DFT results

MoTiHfS6, free-standing 2D crystal, at the lattice parameters of HfSnMoS6 by PBE → net magnetic moment 0.22 μB per atom
NbTi5C3N3 (space group P3m1, trigonal), uniaxially strained by -2% along [1-100] by GFN1-xTB (tight binding) → energy relative to the unstrained cell 4.062 meV/atom, uniaxial stress, positive in tension -7.206 GPa
CuAuSn8 (space group C222) by PBEsol → density 8.341 g/cm³, mean distance to the nearest neighbour 2.773 Å, lattice constant a 6.433 Å, lattice constant b 11.61 Å, lattice constant c 6.450 Å, mean distance from the Cu site to its 8 nearest neighbours 2.765 Å
Ga3NO3 (space group R-3m, rhombohedral), uniaxially strained by +2% along [11-20] by CHGNet 0.3.0 (machine-learned potential) → volume 10.7 Å³ per atom
Ge2AsScO5 (space group P3m1, trigonal), at the lattice parameters of Ge2SbScO5 by SCAN → calculated band gap 0.00 eV
Li4Mg2SiSn (space group Cmm2, orthorhombic), uniaxially strained by +2% along [001] by PBEsol → lattice constant a 9.139 Å, lattice constant b 9.125 Å, lattice constant c 6.687 Å, density 2.658 g/cm³, mean distance to the nearest neighbour 2.714 Å, shortest distance from Si to its first shell of neighbours 2.771 Å
fluorite-type copper dialuminide by PBE → density of states within about 0.2 eV of the Fermi level 0.284 states/eV per atom, mean Fermi velocity 11.36 10⁵ m/s
MnIr2Sr3O9 (space group P6_3mc, hexagonal) by r2SCAN → net magnetic moment 0.00 μB per atom
ZrGa (space group P-6m2, hexagonal), at the lattice parameters of HfZr by PBE → density of states within about 0.2 eV of the Fermi level 1.243 states/eV per atom, mean Fermi velocity 3.288 10⁵ m/s
Al2AsSb (space group P-4m2, tetragonal) by PBE → calculated smallest direct gap 0.708 eV
Mg4NAsCl2 (space group I-4m2, tetragonal) by PET-OMAD-S (machine-learned potential) → volume 17.6 Å³ per atom
AgScO3 (space group Pm-3m, cubic) by LAK → calculated band gap 0.00 eV
Al3GaB2As6 (space group Cm, monoclinic), (001) in-plane biaxial strain of -1.5%, no out-of-plane cell relaxation by revPBE → hole mass (harmonic mean over directions) 0.238 m_e
ZnSnTe2 (space group P-6m2, hexagonal) by PW91 → mean electron effective mass 0.13 electron masses
HfO2 (space group P42/nmc), -1.6% biaxial strain in the (001) plane by PBE0@PBE → calculated band gap 7.17 eV [lab value: unstrained HfO2 (phase not stated): band gap 5.5 eV]
Cu8O3S (space group P-42m, tetragonal), uniaxially strained by -1% along [110] by MACE-MPA-0+D3(BJ) (machine-learned potential) → volume 14.0 Å³ per atom
cubic perovskite strontium titanate, +3% (001) biaxial strain by PET-OMat-S (machine-learned potential) → energy relative to the unstrained cell 21.70 meV/atom, mean in-plane stress, positive in tension 8.880 GPa
MnBi (manganese bismuth) (space group P6_3/mmc, hexagonal) by r2SCAN → net magnetic moment 1.83 μB per atom [lab value: saturation moment per atom 1.98 μB (NiAs type, annealed above 200 C)]
Ga2Tl2P2SbAs (space group Pmm2, orthorhombic) by PBE → density of states within about 0.2 eV of the Fermi level 0.089 states/eV per atom
Mg4SeTe3 (space group Cm, monoclinic), -1.5% (001) biaxial strain by PBE → lattice constant a 16.37 Å, lattice constant b 4.450 Å, lattice constant c 7.879 Å, density 3.637 g/cm³, mean distance to the nearest neighbour 2.698 Å, shortest distance from Se to its first shell of neighbours 2.616 Å
A-type yttrium oxide by LDA → volume 12.9 Å³ per atom [lab value: Y2O3 (Ia-3): volume 14.87 Å³/atom (diffraction)]
SrGa2TiO6 (space group R32), on the lattice of SrAl2TiO6 by AM05 (remark: doubtful) → hole mass (harmonic mean over directions) 2.032 m_e
Ni3CoSi4 (space group R3, rhombohedral), -2% (0001) biaxial strain by PBE → strain normal to the (0001) plane 1.922 %
Sc2InGaO6 (space group R3), -1% uniaxial strain along [0001] by HSE06 → calculated smallest direct gap 5.130 eV
cinnabar-type mercury selenide (space group P3_221, trigonal), -0.5% (0001) biaxial strain by SevenNet-l3i5+D3(BJ) (machine-learned potential) → volume 26.0 Å³ per atom [lab value: unstrained HgSe (F-43m): volume 28.07 Å³/atom (diffraction)]
SnMnLa2O6 (space group C2/m, monoclinic), uniaxially strained by +1% along [100] by PET-OMat-S (machine-learned potential) → energy relative to the unstrained cell 0.561 meV/atom, uniaxial stress, positive in tension 1.282 GPa
TlGaTe2 (thallium gallium telluride), free-standing 2D crystal by PBE+D3 (remark: doubtful) → ionization potential 5.28 eV
TiSi (space group Cmmm), +1.5% biaxial strain in the (001) plane by PET-OMAD-S (machine-learned potential) → volume 14.3 Å³ per atom
RuTiSr2O6 (space group I4/m, tetragonal), at the lattice parameters of Sr2HfRuO6 by HSE06 → largest spin moment on one atom 1.506 μB
KNbO3 (space group Pm-3m) by r2SCAN+rVV10 → bulk modulus 200 GPa [lab value: KNbO3 (perovskite, Amm2): bulk modulus 138 GPa]
Al7CoTi4 (space group Imm2, orthorhombic), -4.5% (001) biaxial strain by PBE → longest distance from Ti to its first shell of neighbours 3.012 Å, strain normal to the (001) plane 2.889 %
In3P2As (space group Imm2) by PBE → volume 27.5 Å³ per atom